Simulation summary

We ran MACE-MPA-0 (machine-learned potential) on GeNiTi (space group Pnma, no. 62) and found that its cell volume per atom is 14.1 Å3/atom.
We ran DFT (PBEsol) on Ge5Si3 (space group Pm) and found that its cell volume per atom is 21.6 Å3/atom.
When HI$_{2}$K (space group I4/mcm, no. 140) (under biaxial strain of +3% in the (001) plane, other dimensions fixed) is calculated with DFT (PBEsol), the strain-induced change in total energy is 5.746 meV/atom and the mean in-plane normal stress in the tension-positive convention is 0.841 GPa.
When As$_{2}$Ga$_{3}$Sb (space group P3m1, no. 156) is calculated with DFT-LDA, the cell volume per atom is 24.1 Å3/atom.
We ran PET-OMAD-S+D3(BJ) (machine-learned potential) on S$_{2}$Sn (space group Fd$\bar{3}$m, no. 227) and found that its E$_{f}$ is -0.59 eV/atom. Experiment gives S2Sn (P-3m1) a formation enthalpy of -153 kJ/mol.
When BrClRb$_{2}$ (space group P4/mmm, no. 123) is calculated with PET-MAD-S 1.6 (machine-learned potential), the cell volume per atom is 39.0 Å3/atom.
When LuRhF6 (space group R-3) is calculated with rev-vdW-DF2 (remark: doubtful), the directionally averaged hole effective mass (harmonic mean) is 4.156 m0.
We ran PET-OMat-S (machine-learned potential) on Br$_{2}$HK (space group R$\bar{3}$m, no. 166) and found that its second-order elastic constant C$_{44}$ is 1.20 GPa, its polycrystalline Poisson's ratio ν (Hill average) is 0.411, its speed of sound (longitudinal, polycrystalline) is 2.330 km s⁻¹, its shear sound speed (polycrystalline) is 0.905 km s⁻¹ and its Θ$_{D}$ (elastic) is 90.80 K.
We ran DD-RSH-CAM on BeSTeZn (space group R3m, no. 160) and found that its calculated smallest direct gap is 1.917 eV.
We ran DFT (PBEsol) on CdInSbS (space group R3m) and found that its second-order elastic constant C$_{44}$ is 15.61 GPa, its polycrystalline Poisson's ratio ν (Hill average) is 0.334, its speed of sound (longitudinal, polycrystalline) is 3.678 km s⁻¹, its shear sound speed (polycrystalline) is 1.837 km s⁻¹ and its Θ$_{D}$ (elastic) is 198.2 K.
We ran GFN1-xTB (tight binding) on WSi5C6 (space group P3m1) and found that its frequency of the lowest Γ-point optical mode (negative values denote imaginary frequencies) is 67.08 cm^-1.
We ran PBEsol+D3(BJ)-ATM on Mg4TeSe3 (space group Pm-3m) (+2% biaxial strain in the (111) plane) and found that its strain-induced change in total energy is 6.599 meV/atom and its mean in-plane normal stress in the tension-positive convention is 2.448 GPa.
When InN$_{5}$Sc$_{2}$Y$_{2}$ (space group Immm, no. 71) is calculated with DFT (PBEsol), the directionally averaged hole effective mass (harmonic mean) is 0.427 m0, the Hill-averaged shear modulus G$_{H}$ is 123.1 GPa, the isotropic Young's modulus in the Voigt–Reuss–Hill (VRH) scheme is 301.9 GPa, the polycrystalline Poisson's ratio ν (Hill average) is 0.226 and the speed of sound (longitudinal, polycrystalline) is 7.682 km s⁻¹.
When Au$_{6}$Ca$_{2}$LiMg$_{3}$ (space group Cmmm, no. 65) is calculated with DFT (PBEsol) (remark: doubtful: it relaxed to a cell whose proportions differ from the given one's by over 8%), the bulk modulus K is 68 GPa.
We ran r2SCAN meta-GGA on SnSi3 (space group P-3m1) (at 6 GPa) and found that its unit cell dimension a is 3.932 Å, its c is 13.10 Å, its crystal density is 3.843 g/cm³, its nearest-neighbor distance averaged over all atoms is 2.368 Å, its minimum first-shell distance around Sn is 2.479 Å and its distance from Sn to its farthest first-shell neighbor is 2.546 Å.
We ran AM05 on Ti3Mo5 (space group P4mm) (remark: doubtful) and found that its N(E) within ~0.2 eV of E$_{F}$ is 0.969 states/eV per atom.